{"formula": "indium(III) phosphide", "sg": "I4/m, no. 87", "xc": "TM", "remark": "doubtful: it includes the strain energy of another functional's geometry", "E_f [eV/atom]": 0.2, "experiment": "InP (F-43m): formation enthalpy -88.7 kJ/mol, or -0.46 eV/atom (298 K)"}
{"formula": "Pt2B", "sg": "P6_3/mmc, no. 194", "case": "+2.25% biaxial strain in the (0001) plane", "xc": "DFT (r2SCAN)", "strain component in the direction normal to (0001) [%]": -1.933}
{"formula": "Ca4CuAu3Ga2", "sg": "Cm, no. 8", "xc": "PET-OMat-S (machine-learned potential)", "aggregate shear-wave velocity VS [km/s]": 1.726, "elastic Debye temperature θD [K]": 202.2}
{"formula": "Ba2CoAgN", "sg": "P4/mmm, no. 123", "xc": "AM05", "density of states within about 0.4 eV of the Fermi energy [states/eV per atom]": 0.519}
{"formula": "Sn2Si2CGe3", "sg": "Amm2, no. 38", "case": "-4.5% uniaxial strain along [001]", "xc": "DFT (LDA)", "strain energy per atom [meV atom⁻¹]": 11.09, "axial stress under uniaxial loading (tensile positive) [GPa]": -3.659}
{"formula": "strontium metaplumbate", "sg": "R-3, no. 148", "case": "on the lattice of BaPbO3", "xc": "DFT (r2SCAN)", "remark": "without LO-TO splitting", "top zone-centre optical mode [cm^-1]": 488}
{"formula": "Au5Se", "sg": "P-62m, no. 189", "xc": "vdW-DF2", "E_f [eV/atom]": 0.1}
{"formula": "ordered CoNiAs0.75P0.25", "sg": "I4mm, no. 107", "xc": "MACE-MPA-0 (machine-learned potential)", "E_f [eV/atom]": -0.3}
{"formula": "PdInAu2Sn2", "sg": "R3m", "xc": "DFT (r2SCAN)", "density of states within about 0.2 eV of the Fermi energy [states/eV per atom]": 0.374, "Drude ħω_p (rms average over x, y and z) [eV]": 6.416, "ab-plane unscreened plasma frequency [eV]": 6.588, "Drude plasma energy ħω_p along the c axis [eV]": 6.057, "ρ × λ (directional average) [10⁻¹⁶ Ω m²]": 11.76, "product of resistivity and electron mean free path in the ab plane [10⁻¹⁶ Ω m²]": 11.09}
{"formula": "MnAu5", "sg": "P-62m", "case": "at 3 GPa", "xc": "MS2", "density of states within about 0.2 eV of the Fermi energy [states/eV per atom]": 0.362, "spin polarization near the Fermi level [%]": -21.45, "maximum site-projected spin moment [μ_B]": 4.169}
{"formula": "LiHfIrGe", "sg": "F-43m, no. 216", "xc": "PET-OMat-S (machine-learned potential)", "E_f [eV/atom]": -0.7}
{"formula": "LiZnSBr", "sg": "P3m1, no. 156", "xc": "DFT (r2SCAN)", "remark": "doubtful", "orientationally averaged effective hole mass (harmonic average) [m₀]": 0.476}
{"formula": "omega-titanium", "case": "-1.2% uniaxial strain along [1-100]", "xc": "rSCAN", "calculated energy gap [eV]": 0.0, "experiment": "unstrained Ti (P63/mmc): band gap 0 eV (a metal, no gap)"}
{"formula": "La10PN", "sg": "P2/m, no. 10", "xc": "vdW-DF3-opt1", "remark": "doubtful: it includes the strain energy of another functional's geometry", "E_f [eV/atom]": -0.4}
{"formula": "Ir2Si", "sg": "P-62m, no. 189", "xc": "DFT (LDA)", "remark": "without LO-TO splitting", "top zone-centre optical mode [cm^-1]": 461}
{"formula": "MgB2Se3S", "sg": "Cm, no. 8", "xc": "DFT (r2SCAN)", "mean interatomic distance between sulfur and its 2 nearest neighbouring atoms [Å]": 1.924, "mean interatomic distance between selenium and its 2 nearest neighbouring atoms [Å]": 2.074}
{"formula": "In2Ga2P3Sb", "sg": "Amm2", "xc": "DFT (PBEsol)", "E_f [eV/atom]": -0.2}
{"formula": "CaAgCl3", "sg": "P-31m, no. 162", "xc": "DFT (r2SCAN)", "remark": "without LO-TO splitting", "top zone-centre optical mode [cm^-1]": 240}
{"formula": "Mo2PtRh", "sg": "I4/mmm, no. 139", "xc": "DFT (PBEsol)", "density of states within about 0.2 eV of the Fermi energy [states/eV per atom]": 0.729, "mean Fermi speed [10⁵ m/s]": 4.971, "shear modulus (VRH average) [GPa]": 168.5, "Hill Young's modulus EH [GPa]": 426.4, "c11 [GPa]": 432.4, "c12 [GPa]": 273.6}
{"formula": "Zr2Si", "sg": "I4/mcm", "case": "-1.6% biaxial strain in the (001) plane", "xc": "DFT (r2SCAN)", "volume per atom [Å³ per atom]": 19, "experiment": "unstrained Zr2Si (I4/mcm): volume 19.29 Å³/atom (diffraction)"}
{"formula": "lutetium orthotantalate", "sg": "I4_1/a, no. 88", "xc": "hybrid DFT (HSE06)", "calculated energy gap [eV]": 6.0}
{"formula": "yttrium orthoarsenate", "sg": "I4_1/a, no. 88", "case": "on the lattice of ScAsO4", "xc": "G0W0+BSE", "binding energy of the lowest zero-momentum exciton [eV]": 0.956, "first bright exciton energy EX [eV]": 7.451, "refractive index at λ = 589 nm from the Bethe–Salpeter equation": 1.888}
{"formula": "wurtzite AlN", "sg": "P63mc", "case": "+2% uniaxial strain along [0001], other dimensions held", "xc": "DFT (PBEsol)", "calculated energy gap [eV]": 4.0, "experiment": "unstrained AlN (wurtzite, P63mc): band gap 6.2 eV (298 K)"}
{"formula": "ordered Cd0.2Hg0.6Zn0.2S", "sg": "R3m, no. 160", "xc": "hybrid DFT (HSE06)", "calculated energy gap [eV]": 0.9}
{"formula": "W3Ti", "sg": "Ama2", "case": "on the lattice of W3Mo", "xc": "HISS+SOC", "remark": "doubtful", "density of states within about 0.2 eV of the Fermi energy [states/eV per atom]": 0.644}
{"formula": "RuCuZnSn", "sg": "F-43m, no. 216", "xc": "DFT (r2SCAN)", "volume per atom [Å³ per atom]": 15}
{"formula": "Ba2MgCu", "sg": "R3m, no. 160", "xc": "DFT (PBEsol)", "elastic Debye temperature θD [K]": 100.2}
{"formula": "Li4AuNI2", "sg": "Immm, no. 71", "xc": "DFT (PBEsol)", "remark": "doubtful: two programs disagree under PBEsol; without LO-TO splitting", "top zone-centre optical mode [cm^-1]": 676}
{"formula": "lithium potassium sulphate", "sg": "F-43m, no. 216", "xc": "MACE-MPA-0 (machine-learned potential)", "shear modulus (VRH average) [GPa]": 10.27, "Hill Young's modulus EH [GPa]": 28.66, "c11 [GPa]": 48.00, "c12 [GPa]": 44.09, "c44 [GPa]": 25.64, "νH": 0.395}
{"formula": "Zn2Ge", "sg": "Fm-3m", "xc": "DFT (PBEsol)", "remark": "without LO-TO splitting", "top zone-centre optical mode [cm^-1]": 170}
{"formula": "Mo2PdIr5", "sg": "Amm2, no. 38", "xc": "hybrid DFT (HSE06)", "E_f [eV/atom]": -0.3}
{"formula": "In4Al2NSbAs4", "sg": "Pm, no. 6", "xc": "DFT (r2SCAN)", "unit cell dimension a [Å]": 7.194, "cell length b [Å]": 4.100, "unit-cell edge length c [Å]": 10.18, "density ρ [g/cm3]": 5.247, "avg. NN distance rNN [Å]": 2.426, "β angle of the conventional unit cell [degrees]": 90.03}